Simulation summary

crystal	space group	system	experiment	functional	remark	result
Th$_{5}$Pb$_{3}$	P6$_{3}$/mcm	substitutional magnesium impurity at the lead site, substituted fraction x = 1/12	-	PBEsol	-	substitution energy 1.7 eV
B2 W$_{0.5}$Mo$_{0.5}$	-	substitutional tantalum impurity at the tungsten site, substituted fraction x = 1/16	-	r2SCAN	-	substitution energy -0.7 eV
Ni3Sn4	P-1	-	Ni3Sn4 (C2/m): band gap = 0 eV (metallic, no gap)	HSE06	-	computed band gap 0.0 eV
Co$_{2}$Ni$_{7}$	-	(11-20) surface slab, ≈8-Å-thick layer, film plane {211} in the underlying cubic frame	-	optB88-vdW	-	work function 4.7 eV
ordered ScSbSe$_{1.5}$Te$_{1.5}$	Cm	freestanding sheet, 1L	-	LDA	-	computed band gap 0.8 eV
Ru$_{5}$Sn$_{7}$	I4mm	-	-	HSE06	-	density of states within about 0.4 eV of the Fermi level 0.527 states/eV per atom
Sn3S4Se2	C2/m	sheet, 1 layer	-	LDA	-	computed smallest direct gap 0.902 eV
(100) Fe$_{3}$Pt surface	I4/mmm	9.1 Å thick	-	HISS	doubtful: the run may have ended in a false, metastable or unconverged electronic or spin state	density of states within about 0.2 eV of the Fermi level 0.216 states/eV per atom; spin polarisation near the Fermi level -19.35 %; largest spin moment on one atom 3.466 μB
Mg$_{4}$IrRh$_{3}$	R-3m	substitutional cadmium impurity at the magnesium site (next to 3 Ir and 5 Rh), substituted fraction x = 1/16	-	HSE06	-	substitution energy 1.0 eV
WMo$_{2}$CrN$_{4}$	P-6m2	substitutional phosphorus impurity at the nitrogen site (next to 3 Mo and 3 W), substituted fraction x = 1/16	-	r2SCAN	-	substitution energy 2.5 eV
scheelite-type CaMoO4	I41/a	Cu substituting for Ca, 1 in 4	-	r2SCAN	-	lattice constant a 5.171 Å; lattice constant c 11.48 Å; mean distance from the doped site to its 8 nearest neighbours 2.454 Å; change in volume per atom -1.498 %
(100) Fe$_{2}$Pt$_{4}$Ni$_{3}$ surface	C2/m	7.8 Å thick	-	r2SCAN	-	surface energy 2.1 J/m²
Pb4SnS5	I4/m	-	Pb0.8Sn0.2S (alloy, Pnma): band gap = 1.22 eV (295 K, diffuse reflectance)	EV93	-	computed band gap 0.6 eV
(311) L12 Fe$_{3}$Ga surface	-	5.4 Å thick	-	HSE06	doubtful: it includes the strain energy of another functional's geometry	surface energy 1.9 J/m²
Pd12GaSb3	P4/mmm	neutral Pd-on-Sb antisite (site 2 of 2), 32-atom cell, from the pure elements	-	N12	doubtful: it includes the strain energy of another functional's geometry	formation energy 1.5 eV
(10-10) Eu$_{2}$PBr surface	R-3m	6.1 Å thick	-	PBEsol	-	spin polarisation near the Fermi level 99.58 %; largest spin moment on one atom 6.836 μB
(001) zinc diarsenide surface	P4$_{3}$2$_{1}$2	9.7 Å thick	-	LDA	doubtful: it includes the strain energy of another functional's geometry	surface energy 0.5 J/m²
Zr$_{2}$CuS$_{4}$	I4$_{1}$/amd	-	-	r2SCAN	-	density of states within about 0.4 eV of the Fermi level 0.378 states/eV per atom
ZrAg5	C2/m	-	-	PBEsol	-	bulk modulus 119 GPa
Zr$_{2}$Ta$_{2}$MoC$_{5}$	C2/m	neutral carbon self-interstitial, cell size N$_{atoms}$ = 30	-	r2SCAN	-	density of states within about 0.4 eV of the Fermi level 0.308 states/eV per atom
Ti$_{8}$N$_{4}$O	P-4m2	neutral nitrogen self-interstitial, cell size N$_{atoms}$ = 26	-	r2SCAN	-	density of states within about 0.4 eV of the Fermi level 0.544 states/eV per atom
wurtzite cadmium(II) selenide	-	substitutional rhenium impurity at the cadmium site, substituted fraction x = 1/18	undoped CdSe (P63mc): band gap = 1.74 eV (300 K)	HSE06	-	computed widest gap near the Fermi level 1.012 eV; computed gap between filled and empty levels 0.000 eV
Ag$_{2}$InBSe$_{4}$	I-4	substitutional titanium impurity at the indium site, substituted fraction x = 1/4	-	r2SCAN+D3(BJ)-ATM	-	net spin moment of the cell 1 μB; largest spin moment on one atom 0.873 μB
vanadium(IV) oxyfluoride	Imm2	freestanding sheet, 3 monolayers	-	LDA+U	-	electron affinity 5.9 eV
ordered Rb$_{0.5}$Li$_{0.5}$Cl	P4/nmm	-	-	HSE06	-	computed widest gap near the Fermi level 6.236 eV; computed gap between filled and empty levels 6.236 eV
RuB	-	(10-10) film, about 12 Å thick, with C for the outermost B	-	HSEsol	-	density of states within about 0.2 eV of the Fermi level 0.240 states/eV per atom
InAlPSb	Pmm2	neutral P-on-In antisite (site 2 of 3), 24-atom cell, from the pure elements	-	HSE06	doubtful: it includes the strain energy of another functional's geometry	formation energy 2.4 eV
IrRh3	I4/mmm	Ru substituting for Rh (site 1 of 2), 1 in 24	-	r2SCAN	-	lattice constant a 3.807 Å; lattice constant c 7.625 Å; mean distance from the doped site to its 12 nearest neighbours 2.682 Å; change in volume per atom -0.041 %
SC16 GaAs	Pa-3	(001) surface, 6.9 Å film	GaAs (F-43m): ionisation energy = 5.68 eV ((001) face, 4x6 reconstruction, work function plus Fermi level position)	r2SCAN	-	ionization potential 5.5 eV
Sr$_{2}$Ag$_{3}$AlSn$_{4}$	P-4m2	neutral antisite aluminum on the tin sublattice (site 3 of 3), cell size N$_{atoms}$ = 30	-	HSEsol	-	density of states within about 0.4 eV of the Fermi level 0.245 states/eV per atom
RbMnO2	P-1	-	-	PBEsol+U	not the ground state	largest spin moment on one atom 3.800 μB
Zr3FeSi3	C2/m	Co substituting for Fe, 1 in 6	-	TM	-	density of states within about 0.4 eV of the Fermi level 0.528 states/eV per atom